DFT results

* As2 Mn3 O8 (space group P4₃32): HSE calculated minimum direct band gap 3.06 eV, D_calc 4.77 g cm⁻³, formation energy with respect to competing phases 33 meV atom⁻¹
* O8 Sn6 Ti1 (space group I4̄): r2SCAN+rVV10 calculated minimum direct band gap 2.37 eV
* Ge1 Na1 Se4 Sr4 (space group P4̄): r2SCANh calculated minimum direct band gap 1.88 eV, calculated energy gap including spin-orbit interaction 1.40 eV, D_calc 4.21 g cm⁻³, formation energy with respect to competing phases 53 meV atom⁻¹
* Ba3 Ge1 Te5 (space group I4/mcm): HSE calculated minimum direct band gap 0.39 eV, calculated energy gap including spin-orbit interaction 0.39 eV
* InGa3O6 (space group Cm): HSE calculated minimum direct band gap 3.68 eV, calculated energy gap including spin-orbit interaction 3.38 eV; vs observed: (In0.25Ga0.75)2O3 (alloy): band gap 4.55 eV (PLD film); In0.5Ga1.5O3 (alloy, monoclinic beta-Ga2O3 type (dominant), C2/m): band gap 4.55 eV (film)
* Cl2 Th1 (space group P6₃/mmc): HSE06+D3 calculated minimum direct band gap 1.38 eV, calculated energy gap including spin-orbit interaction 0.61 eV, D_calc 6.35 g cm⁻³, formation energy with respect to competing phases 73 meV atom⁻¹
* Hf2 N3 Tl1 (space group P3̄m1): HSE calculated minimum direct band gap 1.74 eV
* Ba3GeO5 (space group P4/ncc): HSE calculated minimum direct band gap 4.73 eV, D_calc 5.89 g cm⁻³, formation energy with respect to competing phases -7 meV atom⁻¹; vs observed: Ba3GeO5 (tetragonal): density 5.79 g/cm³
* B8 Na16 O21 (space group P1): HSE calculated minimum direct band gap 5.29 eV, D_calc 2.54 g cm⁻³
* Cl2 Tl1 (space group I4₁/a): HSE calculated minimum direct band gap 3.10 eV, calculated energy gap including spin-orbit interaction 2.98 eV
* Al4 Nb3 O14 (space group P1̄): HSE calculated minimum direct band gap 1.99 eV
* Cs2 Ge1 Se4 Zn1 (space group C2): HSE calculated minimum direct band gap 3.14 eV, calculated energy gap including spin-orbit interaction 3.07 eV